First-principles data

Within PBE, monoclinic ordered FeGa$_{1.5}$Al$_{1.5}$ (space group P2/m) (ε$_{biax}$ = +1.5% in the (001) plane) is found to have a mean atomic volume of 16.3 Å3/atom.
Within PBEsol, orthorhombic AlGa$_{2}$P$_{3}$ (space group Imm2) (external pressure of 8 GPa) is found to have a mean atomic volume of 18.7 Å3/atom.
Within PET-OMat-S (machine-learned potential), ilmenite-type MnSnO3 (space group R-3) (+1.5% uniaxial strain along [1-100]) is found to have a mean atomic volume of 12.7 Å3/atom. In the lab, unstrained MnSnO3 (R-3) shows a volume of 12.02 Å³/atom (diffraction).
CsCuN₂V (space group P-4m2) was studied in PBEsol, where its mean atomic volume equals 16.5 Å3/atom.
rhombohedral ScGaAl$_{2}$O$_{6}$ (space group R32) (R32-ordered, unlike-pair fraction 25%) was studied in PBEsol, where its mean atomic volume equals 9.6 Å3/atom.
orthorhombic SrCaTiMnO$_{6}$ (space group Pmmm) (ε$_{biax}$ = +0.75% in the (001) plane) was studied in PBEsol, where its mean atomic volume equals 11.1 Å3/atom.
tetragonal Pb$_{3}$MgSnS$_{5}$ (space group I4mm) was studied in PBEsol, where its mean atomic volume equals 24.1 Å3/atom.
Within SevenNet-0 (machine-learned potential), triclinic ordered Sn$_{0.625}$Si$_{0.375}$ (space group P1) (ε$_{biax}$ = -2.4% in the (001) plane) is found to have a mean atomic volume of 26.9 Å3/atom.
trigonal ordered WS$_{1.5}$Te$_{0.5}$ (space group P3m1) (under uniaxial strain of -3.6% in the [1$\bar{1}$00] direction) was studied in PBE+D3(BJ), where its mean atomic volume equals 18.5 Å3/atom.
Within PBE, orthorhombic Ga$_{2}$AlSb$_{3}$ (space group Imm2) (under uniaxial strain of +3% in the [100] direction) is found to have a mean atomic volume of 30.6 Å3/atom.
Within MACE-MPA-0 (machine-learned potential), PbSi (space group P3m1) is found to have a mean atomic volume of 27.1 Å3/atom.
Within PET-MAD-S 1.6 (machine-learned potential), monoclinic TaNbO$_{5}$ (space group Cm) (ε$_{biax}$ = -0.75% in the (001) plane) is found to have a mean atomic volume of 17.2 Å3/atom.
monoclinic InGaS$_{3}$ (space group Cm) (ε$_{biax}$ = +0.75% in the (010) plane) was studied in PET-MAD-S 1.6+D3(BJ) (machine-learned potential), where its mean atomic volume equals 21.3 Å3/atom.
rhombohedral Ti$_{2}$O$_{3}$ (space group R$\bar{3}$m) (external pressure of 6 GPa) was studied in GFN1-xTB (tight binding), where its mean atomic volume equals 15.7 Å3/atom. As measured, Ti2O3 (R-3c) at ambient pressure has a volume of 10.53 Å³/atom (diffraction).
Within PBEsol, AgY2Ge2 (space group P4/mbm) (+1% biaxial strain in the (100) plane) is found to have a mean atomic volume of 21.6 Å3/atom.
B2 CoGa (under uniaxial strain of +0.8% in the [111] direction) was studied in PBEsol, where its mean atomic volume equals 11.7 Å3/atom. In the lab, unstrained CoGa (Pm-3m) shows a volume of 11.98 Å³/atom (diffraction).
tetragonal Ca$_{4}$CI$_{4}$ (space group I4/mmm) (external pressure of 4.5 GPa) was studied in PBE, where its mean atomic volume equals 27.1 Å3/atom.
BaMnSb2 (space group I4/mmm) was studied in SevenNet-l3i5 (machine-learned potential), where its mean atomic volume equals 31.0 Å3/atom. As measured, it has a volume of 31.22 Å³/atom (diffraction).
trigonal ordered Mg$_{0.25}$Zn$_{0.75}$S (space group P3m1) was studied in PET-OMat-S (machine-learned potential), where its mean atomic volume equals 20.9 Å3/atom.
Within SevenNet-0 (machine-learned potential), tetragonal Mg$_{6}$N$_{2}$PSb (space group P4/mmm) (under uniaxial strain of -3.6% in the [110] direction) is found to have a mean atomic volume of 15.5 Å3/atom.
BaSrTi2O6 (space group P4/mmm) (+1.5% biaxial strain in the (001) plane) was studied in CHGNet 0.3.0+D3(BJ) (machine-learned potential), where its mean atomic volume equals 12.7 Å3/atom.
Within PBE, trigonal SnCdZn$_{2}$O$_{4}$ (space group P3m1) is found to have a mean atomic volume of 15.1 Å3/atom.
tetragonal CuO (space group P4$_{2}$/mmc) (external pressure of 4 GPa) was studied in PBE, where its mean atomic volume equals 11.0 Å3/atom. In the lab, CuO (C2/c) at ambient pressure shows a volume of 10.13 Å³/atom (diffraction).
Within revPBE+D3(BJ), t-Se is found to have a mean atomic volume of 23.3 Å3/atom. In experiments on it, the volume is 26.10 Å³/atom (diffraction).